Measurements on bulk Se0.5Te0.5 (alloy, P3121) find an optical gap of 0.75 eV (approximate, nominal composition, optical absorption). When the (001) surface of TeSe (P212121) (film thickness 5.6 Å) is calculated with r2SCAN, the calculated lowest direct band-gap energy E_dir is 1.197 eV.
In the lab, BaTiO3 (tetragonal, P4mm) shows a smallest direct gap of 3.13 eV (single crystal, 298 K, from k^2 extrapolation, optical absorption edge). We ran HISS on BaTiO3 (P21/m) and found that its calculated lowest direct band-gap energy E_dir is 6.134 eV.
When In0.6Al0.4P (alloy, P63mc) is measured, the band gap is 2.23 eV (nanostructure, 300 K, photoluminescence). We ran r2SCAN+D4 on the (010) surface of ordered In0.6Al0.4P (Cm) (film thickness 6.1 Å) and found that its calculated lowest direct band-gap energy E_dir is 1.131 eV.
We ran HISS on the (11-20) surface of CaLaAsSe (R3m) (film thickness 10.7 Å) and found that its calculated lowest direct band-gap energy E_dir is 1.372 eV.
We ran HSE12 on the (100) surface of ordered RbCl0.8I0.2 (C2/m) (film thickness 13.7 Å) and found that its calculated lowest direct band-gap energy E_dir is 4.357 eV.
Measurements on bulk HfO2 (monoclinic, P21/c) find a smallest direct gap of 5.61 eV (powder, 300 K, diffuse reflectance). When the (110) surface of ferroelectric orthorhombic HfO2 (film thickness 3.6 Å) is calculated with HISS, the calculated lowest direct band-gap energy E_dir is 6.494 eV.
We ran PBEsol on the (100) surface of PtGeS (Pca21) (film thickness 8.8 Å) (remark: doubtful: the gap is so narrow that the bands may be crossed or inverted) and found that its calculated lowest direct band-gap energy E_dir is 0.259 eV.
We ran HSE06 on a (100) thin film of CaAl2Te4 (~12 Å thick, indexed on the ordered crystal's axes, outermost Te replaced by S) and found that its calculated lowest direct band-gap energy E_dir is 2.745 eV.
We ran vdW-DF on LiInSi2O6 (C2/c) and found that its calculated lowest direct band-gap energy E_dir is 4.131 eV.
When AuGaBrI3 (P1) is calculated with HSEsol, the calculated lowest direct band-gap energy E_dir is 2.883 eV and the hole eff. mass (directional harmonic avg.) is 0.656 mₑ.
We ran HSEsol on a freestanding sheet of LaTlI (P-3m1) (1 monolayer) and found that its calculated lowest direct band-gap energy E_dir is 1.391 eV.
When the (010) surface of Zn4SSe3 (Cm) (7.9 Å film) is calculated with HSE06, the calculated lowest direct band-gap energy E_dir is 3.051 eV.
We ran HSE06 on the (11-20) surface of CdZn2Se2Te (P3m1) (film thickness 4.2 Å) and found that its calculated lowest direct band-gap energy E_dir is 3.100 eV.
Experimentally, bulk MgTe (F-43m) has a band gap of 3.5 eV (quoted in the Experimental column of Table 1). When a freestanding sheet of MgTe (R-3m) (2-layer slab) is calculated with GW (G0W0@r2SCAN), the calculated lowest direct band-gap energy E_dir is 4.689 eV.
We ran r2SCAN on the (110) surface of CuAsTe3 (Cmc21) (film thickness 12.4 Å) and found that its calculated lowest direct band-gap energy E_dir is 0.470 eV.
We ran vdW-DF3-opt1 on the (110) surface of Pb4SnSeTe4 (I4mm) (film thickness 12.7 Å) and found that its calculated lowest direct band-gap energy E_dir is 0.719 eV.
We ran HSE06 on TlO3Cl (R3m) (remark: doubtful: it relaxed to a cell whose proportions differ from the given one's by over 8%) and found that its calculated lowest direct band-gap energy E_dir is 5.753 eV.
Experiment gives Cu2O (cuprite, Pn-3m) a band gap of 2.2 eV. We ran SOGGA on Cu2O (Cmcm) and found that its calculated lowest direct band-gap energy E_dir is 1.022 eV.
We ran HSE06+D3 on a freestanding sheet of AlAsSiS (P3m1) (2-layer slab) and found that its calculated lowest direct band-gap energy E_dir is 2.519 eV and its hole eff. mass (directional harmonic avg.) is 0.177 mₑ.
When the (010) surface of RbH2OF (Pnma) (film thickness 4.1 Å) is calculated with HISS (remark: doubtful: the cells may differ in a second way, such as a distortion that only some of them made, so their differences needn't come from the stated change), the calculated lowest direct band-gap energy E_dir is 7.514 eV.
We ran HSE06 on the (11-20) surface of KBaSb (P63/mmc) (film thickness 8.9 Å) and found that its calculated lowest direct band-gap energy E_dir is 0.611 eV.
We ran optPBE-vdW on the (110) surface of SrAg2Te2 (C2/c) (film thickness 9.7 Å) and found that its calculated lowest direct band-gap energy E_dir is 1.067 eV.
Experimentally, bulk FeAsSe (arsenopyrite type, P21/c) has a band gap of 0.6 eV (ceramic, thermal gap, from data at 600-900 K, resistivity versus temperature). When the (010) surface of FeAsSe (P21/c) (11.6 Å film) is calculated with HSE06, the calculated lowest direct band-gap energy E_dir is 1.168 eV.
When Tl2Cu2ZrS4 (C2/m) is calculated with r2SCAN, the calculated lowest direct band-gap energy E_dir is 0.433 eV.
When the (010) surface of ScAlO3 (P21/m) (film thickness 6.5 Å) is calculated with HSE12s, the calculated lowest direct band-gap energy E_dir is 5.284 eV.
We ran HSE06 on ScIn2N3 (P-3m1) and found that its calculated lowest direct band-gap energy E_dir is 2.242 eV and its hole eff. mass (directional harmonic avg.) is 0.410 mₑ.
We ran rVV10 on a freestanding sheet of LaFAt2 (R3m) (4-layer slab) and found that its calculated lowest direct band-gap energy E_dir is 1.925 eV.
We ran GW (G0W0@r2SCAN) on CdGeBr4 (C2/m) and found that its calculated lowest direct band-gap energy E_dir is 4.046 eV.
We ran HISS on the (11-20) surface of GaAl2N2P (P3m1) (film thickness 5.0 Å) and found that its calculated lowest direct band-gap energy E_dir is 2.162 eV.
When a (11-20) thin film of Cs3K2AuAs2 (~9 Å thick, indexed on the ordered crystal's axes) is calculated with HSE06, the calculated lowest direct band-gap energy E_dir is 0.616 eV.
We ran HSE06 on HfSn2GeO8 (Immm) and found that its calculated lowest direct band-gap energy E_dir is 3.302 eV.
When HgN2 (C2/m) is calculated with HSE03, the calculated lowest direct band-gap energy E_dir is 1.384 eV and the hole eff. mass (directional harmonic avg.) is 0.430 mₑ.